First-principles data

Within HISS, LiGaSe2 in I-42d is found to have an elastic stiffness constant C33 of 61.10 GPa, an elastic stiffness constant C44 of 31.91 GPa, an ω_max(Γ) of the simulation cell of 345.2 cm⁻¹, a Voigt-Reuss-Hill Poisson ratio ν_VRH of 0.287, a longitudinal sound velocity v_l (polycrystalline) of 4.080 km/s and a transverse elastic wave velocity in the polycrystal of 2.231 km/s.
Within HSE06 hybrid DFT, monoclinic Bi₂AsSeS in C2/m, #12 is found to have a calculated bandgap energy of 0.69 eV.
tetragonal NbV₅In₂ in I4/mmm, #139 was studied in DFT-LDA, where its density of states N(E) averaged over approximately E_F ± 0.4 eV equals 0.799 states/eV per atom and its E_mix (ref. Nb₃In and V₃In, both P4/mmm) equals 33.85 meV/atom.
monoclinic Ag₂B₂STe₂Se in C2, #5 was studied in r2SCAN meta-GGA, where its D_calc equals 6.065 g/cc, its mean NN distance equals 2.222 Å, its unit cell dimension a equals 10.81 Å, its b-axis lattice constant equals 6.259 Å, its lattice parameter c equals 5.612 Å and its lattice angle β of the conventional cell equals 119.5 degrees.
cubic Cs₂YAgBr₆ in Fm-3m, #225 was studied in HSE06 hybrid DFT, where its calculated bandgap energy equals 4.59 eV.
Within evGW0@r²SCAN, trigonal InAlSb₂ in P3m1, #156 (-2.25% biaxial strain in the (0001) plane, other dimensions held) is found to have a calculated minimum direct band gap of 1.423 eV.
tetragonal BaCaMg in I4mm, #107 was studied in DFT (PBEsol), where its V/N equals 39.6 Å^3/atom.
cubic Mn₃ZnO₄ in P-43m, #215 was studied in rigid-ion Morse (force field) (remark: not the ground state), where its VRH shear modulus G equals 22.19 GPa, its E_VRH equals 62.04 GPa, its ω_max(Γ) of the simulation cell equals 562.5 cm⁻¹, its E_mix (ref. ZnO and MnO, both F-43m) equals 3.905 meV/atom, its Voigt-Reuss-Hill Poisson ratio ν_VRH equals 0.398 and its longitudinal sound velocity v_l (polycrystalline) equals 5.353 km/s.
cubic In₃Ga in Pm-3m, #221 was studied in DFT-LDA (remark: doubtful: the k-mesh, or the interpolation on it, may be too coarse), where its density of states N(E) averaged over approximately E_F ± 0.2 eV equals 0.525 states/eV per atom and its avg. Fermi velocity v_F equals 11.32 10⁵ m/s.
Within BEEF-vdW, SnSi5 in I-4m2 is found to have a transverse elastic wave velocity in the polycrystal of 4.097 km/s and an elastic Debye temperature θ_D of 476.6 K.
trigonal MgZn₅Te₆ in P3m1, #156 (+1.6% biaxial strain in the (10-10) plane, other dimensions held) was studied in DFT (PBEsol), where its energy difference ΔE with respect to the unstrained lattice equals 4.914 meV/atom and its mean in-plane stress σ_∥ (positive = tensile) equals 1.651 GPa.
Within M06-SX, tetragonal GeBr₄ in I-42m, #121 is found to have a calculated minimum direct band gap of 4.964 eV.
Within HISS, NaCl-type GaTe (+6.75% shear strain between [001] and [110]) (remark: without LO-TO splitting) is found to have a highest-frequency Γ mode without LO–TO splitting of 73 cm⁻¹. As measured, unstrained GaTe (monoclinic, C2/m) has a highest zone-centre phonon of 283.8 cm⁻¹ (angle-resolved polarized Raman).
Within DFT (PBEsol), PdAuCuSn2 in P3m1 is found to have a bulk resistivity at room temperature of 23.3 μΩ·cm.
Within mBEEF, Fe2CrCSn in P4/mmm (+3% uniaxial strain along [001]) is found to have a magnetization M of 1.38 μB per atom.
tetragonal NaMgBN₂ in I-4m2, #119 was studied in DD-RSH-CAM, where its calculated bandgap energy equals 4.67 eV.
tetragonal CoPt in P4/nmm, #129 was studied in r2SCAN meta-GGA, where its V/N equals 13.2 Å^3/atom. Experimentally, CoPt (P4/mmm) has a volume of 13.34 Å³/atom (diffraction).
Within DFT (PBEsol), Ba4SbTe2I in I4/mmm is found to have a calculated bandgap energy of 0.49 eV.
Within DFT (PBEsol), bct Si in I4/mmm, #139 (remark: without LO-TO splitting) is found to have a highest-frequency Γ mode without LO–TO splitting of 533 cm⁻¹. Measurements on Si (Fd-3m) find a highest zone-centre phonon of 520 cm⁻¹ (Raman scattering).
Within HSE06+BSE, monoclinic BiGaO₃ in Cm, #8 (+1% biaxial strain in the (001) plane) is found to have a n(589 nm) with excitonic effects of 2.379.
tetragonal V₂ZnPd₅ in I4/mmm, #139 was studied in SevenNet-l3i5 (machine-learned potential), where its lowest zone-center optical phonon frequency (negative if imaginary) equals -38.21 cm⁻¹.
NaLaIn2I6 in R3 was studied in DFT (PBEsol), where its elastic Debye temperature θ_D equals 80.05 K.
V3S2Se4 in P-3m1 (on the lattice of Sn3S2Se4) was studied in DFT-LDA, where its calculated bandgap energy equals 0.00 eV.
tetragonal Ca₄BiTe₂Br in I4/mmm, #139 was studied in PBEsol0 (remark: without LO-TO splitting), where its highest-frequency Γ mode without LO–TO splitting equals 187 cm⁻¹.
tetragonal PdCuAsO in P4/nmm, #129 was studied in MACE-MPA-0 (machine-learned potential), where its formation energy equals -0.32 eV atom⁻¹.
orthorhombic ReNi₂ in Cmcm, #63 was studied in HSE06 hybrid DFT, where its lowest zone-center optical phonon frequency (negative if imaginary) equals 123.2 cm⁻¹.
rhombohedral Zr₂BiSb in R3m, #160 (-2.25% uniaxial strain along [0001]) was studied in DFT (PBEsol), where its V/N equals 24.9 Å^3/atom.
Within r2SCAN meta-GGA, orthorhombic HfZr₂Pt₃Sn₃ in Amm2, #38 (on the lattice of HfZr2Pt3Zn3) is found to have a density of states N(E) averaged over approximately E_F ± 0.2 eV of 0.664 states/eV per atom.
Within DFT (PBEsol), tetragonal Sr₂OTe in P4/nmm, #129 (remark: without LO-TO splitting) is found to have a highest-frequency Γ mode without LO–TO splitting of 397 cm⁻¹.
Within HSE06 hybrid DFT, monoclinic NbNi₄Ga in C2/m, #12 (-2% biaxial strain in the (010) plane) (remark: doubtful: it relaxed to a cell whose proportions differ from the given one's by over 8%) is found to have a calculated bandgap energy of 0.00 eV.
Within DFT (PBEsol), orthorhombic Mg₃ZnO₄ in Pmmm, #47 (at 4 GPa) is found to have a calculated bandgap energy of 3.04 eV.
trigonal TaNbTi₂C₂ in P3m1, #156 was studied in DFT (PBEsol), where its formation energy equals -0.62 eV atom⁻¹.